Calculated properties

| Compound | Space group | Case | measured | Method | Calculated E_gap [eV] |
|---|---|---|---|---|---|
| LiCdInTe2Se | P1, #1 | - | - | TPSSh | 1.9 |
| ordered CoAl0.5Ga1.5 | Pn-3m, #224 | - | - | PBEsol+DMFT | 0.0 |
| Ti4IrCo | P4/mmm | - | - | PBEsol+DMFT | 0.0 |
| Cd2ZnS2Te | Imm2 | (010) surface, 4.2 Å film | - | hybrid DFT (HSE06) | 2.2 |
| MgZn3C4N8 | C2, #5 | - | - | DFT (r2SCAN) | 3.9 |
| rock-salt scandium monoarsenide | Fm-3m, #225 | (001) surface plane, 8.1 Å film | bulk ScAs (Fm-3m): band gap 0 eV (metallic, no gap) | hybrid DFT (HSE06) | 0.0 |
| SrCa2In2Ge | Cmcm | - | - | DFT (PBEsol) | 0.0 |
| Ca2Pt2Ge | Fdd2, #43 | (100) surface plane, 7.3 Å film | - | r2SCAN+SOC | 0.0 |
| Cs2NiCl5 | I4mm, #107 | (100) surface plane, 14.4 Å film | - | HISS | 2.1 |
| tetragonal AGS | - | (110) surface plane, 8.0 Å film | bulk AgGaS2 (chalcopyrite, I-42d): band gap 2.68 eV | DFT (PBEsol) | 1.8 |
| GdNi4As2 | P42/mnm, #136 | (100) surface plane, 7.2 Å film | - | DFT (r2SCAN) | 0.0 |
| AuPd2InSn2 | P-3m1, #164 | (10-10) surface plane, 7.9 Å film | - | hybrid DFT (HSE06) | 0.0 |
| MoPd2 | R-3m, #166 | (11-20) surface plane, 11.0 Å film | - | BLYP | 0.0 |
| ordered Mg0.5Zn0.5O | P4/nmm, #129 | (100) surface plane, 7.5 Å film | Mg0.5Zn0.5O (alloy, P63mc): band gap 4.5 eV (film) | HISS | 2.9 |
| Ti2Mo | I4/mmm | (001) surface, 18.9 Å film | - | DFT (r2SCAN) | 0.0 |
| rock-salt germanium(II) telluride | - | - | GeTe (R3m): optical gap 0.5 eV | hybrid DFT (HSE06) | 0.5 |
| TiRh3In2 | P4/mmm, #123 | - | - | HSE12s | 0.0 |
| YAl | - | (001) film, about 11 Å thick, with Si for the outermost Al | - | hybrid DFT (HSE06) | 0.0 |
| Nb2SiSTe | P3m1, #156 | - | - | HSE06+D3(BJ) | 0.0 |
| CdTiN2 | Pna21, #33 | - | - | DD-RSH-CAM | 3.1 |
| Rh2CuAl8 | C2/m, #12 | (010) surface plane, 20.4 Å film | - | AM05 | 0.0 |
| Pb3S2I2 | C2/m, #12 | (001) surface plane, 16.2 Å film | - | HISS+SOC | 1.9 |
| PtAs | P63/mmc, #194 | (10-10) surface plane, 13.4 Å film | - | hybrid DFT (HSE06) | 0.0 |
| Y6RuRh5 | Cmmm | - | - | DFT (r2SCAN) | 0.0 |